PBEsol+SOC predicts that fluorite-type lutetium dihydride (Fm-3m) has a calculated energy gap of 0.0 eV. In experiments on it, the band gap is 0 eV (a metal, no gap).